First-principles data

HSE06 gives AlGa3Se6 in P1 a lowest q = 0 optical phonon frequency ν_opt (minus sign if imaginary) of 51.79 1/cm.
HSE06 gives Be₃ZnCd₂S₄Se₂ in P1 a computed band gap of 3.4 eV.
PET-OMat-S (machine-learned potential) predicts that Pr2Zn2Al4SiGe in Amm2 (remark: without LO-TO splitting) has a top zone-centre optical mode of 327 1/cm.
PET-OMat-S (machine-learned potential) gives Pt4Pd3Si in I4/mmm (+2.25% shear strain between [110] and [001]) an E_strain of 1.490 meV atom⁻¹ and a τ of 1.425 GPa.
r²SCAN gives the Li-Pt compound Li₅Pt in P4/mmm a ρ_calc of 3.790 g/cm3, an average distance from each atom to its closest neighbor of 2.708 Å, a unit cell dimension a of 3.122 Å, a c-axis length of 10.33 Å and a ⟨d⟩ from the Li site to its 12 NNs of 2.929 Å.
r²SCAN+D4 gives MgK₂ZnH₄F₂ in I4/mmm a static εr of 10.
evGW0@r²SCAN predicts that 1T-HfS₂ (at 1 gigapascals) has a computed band gap of 2.2 eV. In experiments on HfS2 (1T, CdI2-type, P-3m1) at ambient pressure, the band gap is 1.99 eV (300 K, optical absorption).
r²SCAN gives MgCd3Se4 in P-43m a volume of 28 Å³ per atom.
HSE06 predicts that Cu2ZnGeTe4 in I-42m (-1.5% uniaxial strain along [110]) has a computed band gap of 0.4 eV.
SCAN predicts that Y₂ScInN₄ (yttrium scandium indium nitride) in P4mm (-2% isotropic strain within the (001) plane) has a computed Eg^dir of 0.819 eV.
HSE12s gives Ti₂Ge (titanium germanide) in I4/mcm a volume of 16 Å³ per atom.
r²SCAN0 gives InGaN₂ (indium gallium nitride) in I-42d (+0.5% isotropic strain within the (001) plane) a computed band gap of 2.3 eV. In the lab, In0.5Ga0.5N (alloy, wurtzite, P63mc) shows a band gap of 1.75 eV (film, 295 K, optical absorption).